DFT results

C8H10N14O4 (P-1, No. 2); r²SCAN+rVV10; volume 9.5 Å³/atom; vs experiment: volume = 9.96 Å³/atom (150 K, diffraction)
ScPbAgF6 (P-31c, No. 163); r2SCAN meta-GGA; energy of formation -2.97 eV/atom
CoY2C4 (Ibam, No. 72); r2SCAN meta-GGA; volume 12.9 Å³/atom
Ag2SbCl8 (C2/m, No. 12); r²SCAN+rVV10; daylight through a 10 nm film 85 %; width of hyperbolic range 0.34 eV; mean interband ε2 from 800 to 2500 nm 4.5